First-principles data

Experiment gives C10H6Br2CuI4N2 (P-1) a = 6.698, b = 8.585, c = 8.669 Å (single crystal, 293 K, single-crystal X-ray diffraction, on the paper's own axes). r2SCAN+D3(BJ) predicts that C10H6Br2CuI4N2 in #2 has an a of 6.618 Å, a cell parameter along the b axis of 8.509 Å, a c-axis length of 8.634 Å, a D_calc of 3.311 g/cm3 and a mean nearest-neighbour distance of 1.454 Å.
r2SCAN gives LaCoGeN in #129 an a of 3.854 Å, a c-axis length of 8.532 Å, a D_calc of 7.454 g/cm3 and a mean nearest-neighbour distance of 2.148 Å.
rev-vdW-DF2 predicts that TiMn2S6 in C2/m (at 2 GPa) has an a of 14.07 Å, a cell parameter along the b axis of 3.281 Å, a c-axis length of 7.013 Å, a D_calc of 3.757 g/cm3, a mean nearest-neighbour distance of 2.319 Å and a minimum first-shell coordination distance d_min of Ti of 2.397 Å.
r2SCAN predicts that Co3Al2 in #166 (-1.6% uniaxial strain parallel to [0001]) has an a of 4.950 Å, a c-axis length of 17.88 Å, a D_calc of 6.058 g/cm3, a mean nearest-neighbour distance of 2.443 Å, a minimum first-shell coordination distance d_min of Al of 2.433 Å and a longest Al–X distance (X = first-shell neighbor) of 2.593 Å.